crystal; symmetry; case; functional; volume per atom [Å^3/atom]; experiment
trigonal ordered Ga0.5Al0.5N; No. 156; -; MS2; 11.1; -
PbAl2TiO6; I-42m; at 10 GPa; MACE-MPA-0 (machine-learned potential); 9.9; -
rhombohedral IGZO (InGaZnO4); No. 160; +1.6% biaxial strain in the (0001) plane; PET-OMAD-S (machine-learned potential); 11.9; -
cubic ZIS; -; -; r²SCAN; 21.5; volume 21.21 Å³/atom (diffraction)
orthorhombic ordered CdSe0.25Te0.75; No. 25; -; GGA-PBE; 34.5; -
AlNbO4; Pbcn; +1.2% biaxial strain in the (001) plane; SevenNet-0 (machine-learned potential); 10.5; -
MgCd2ZnO4; Pmmm; -; r²SCAN; 11.7; -
delafossite CuGaO2; R-3m; -; WC; 11.0; volume 11.32 Å³/atom (diffraction)
CaCdCo4O8; F-43m; at 5 GPa; GGA-PBE; 10.5; -
Sc2CdS4; Fd-3m; -; CHGNet 0.3.0 (machine-learned potential); 22.7; -
tetragonal calcium disilicide (CaSi2); No. 141; -; GGA-PBEsol; 20.0; CaSi2 (P-3m1): volume 22.25 Å³/atom (diffraction)
FeSi-type ruthenium monosilicide; No. 198; -; GGA-PBE; 13.3; -
MgCuZn4O6; P3m1; at 8 GPa; CHGNet 0.3.0 (machine-learned potential); 11.6; -
tetragonal SrCaNb2O6; No. 123; -; r²SCAN; 13.0; -
trigonal platinum ditelluride (PtTe2); No. 164; -; rev-vdW-DF2; 25.9; volume 24.43 Å³/atom (diffraction)
tetragonal CaPbF4; No. 129; -; PBE+D3(BJ); 15.8; -
cubic CsLiMoS4; No. 216; -; PET-MAD-S 1.6 (machine-learned potential); 40.3; -
rhombohedral Sn3O; No. 167; -; GGA-PBE; 22.8; -
laffittite (AgHgAsS3); -; -; GGA-PBE; 23.6; volume 21.86 Å³/atom (diffraction)
orthorhombic ordered Sn0.5Ge0.5Se; No. 31; -; rev-vdW-DF2; 25.3; -
trigonal Pd2NiSi6; No. 164; -; DFT-LDA; 14.7; -
cubic K2PbCuI6; No. 225; -; r²SCAN; 40.9; -
WSiC2; P3m1; -2% biaxial strain in the (0001) plane; GGA-PBE; 11.3; -
hexagonal SnVS4; No. 187; -; PBE+D3(BJ); 18.9; -